Calculations on trigonal GaBNP in P3m1, trigonal with optB88-vdW yield an average volume per atom of 12 Å³ per atom.
Calculations on B3 aluminum phosphide with PBE+D3 yield an average volume per atom of 21 Å³ per atom.
Calculations on tetragonal Al (aluminum) in I4_1/amd, tetragonal with DFT (PBEsol) yield an average volume per atom of 19 Å³ per atom. Experiment gives Al (Fm-3m) a volume of 16.60 Å³/atom (diffraction).
Calculations on L12 Ni3Ge with DFT (PBEsol) yield an average volume per atom of 11 Å³ per atom.
With PET-MAD-S 1.6 (machine-learned potential), we obtain for zinc-blende beryllium selenide in F-43m, cubic an average volume per atom of 17 Å³ per atom.
Calculations on SrI2 in Fm-3m with r2SCAN meta-GGA yield an average volume per atom of 43 Å³ per atom. As measured, SrI2 (Pbca) has a volume of 41.18 Å³/atom (diffraction).
Calculations on lonsdaleite silicon (biaxially strained by +3% in the (10-10) plane) with PET-OMat-S (machine-learned potential) yield an average volume per atom of 21 Å³ per atom. When unstrained Si (Fd-3m) is measured, the volume is 20.02 Å³/atom (300 K, diffraction).
Calculations on tetragonal InAl2PAs2 in I-4m2, tetragonal (biaxially strained by -0.75% in the (001) plane) with PET-OMat-S (machine-learned potential) yield an average volume per atom of 24 Å³ per atom.
With r2SCAN meta-GGA, we obtain for hexagonal Sc2Si in P6_3/mmc, hexagonal an average volume per atom of 19 Å³ per atom.
Calculations on tetragonal ZnAlInSe4 in I-4, tetragonal with DFT-LDA yield an average volume per atom of 24 Å³ per atom.
Calculations on rock-salt calcium selenide in Fm-3m, cubic (biaxially strained by +1.2% in the (001) plane) with DFT-LDA yield an average volume per atom of 25 Å³ per atom.
Calculations on B2 RuAl in Pm-3m (at 10 GPa) with r2SCAN meta-GGA yield an average volume per atom of 13 Å³ per atom. As measured, RuAl (Pm-3m) at ambient pressure has a volume of 13.39 Å³/atom (diffraction).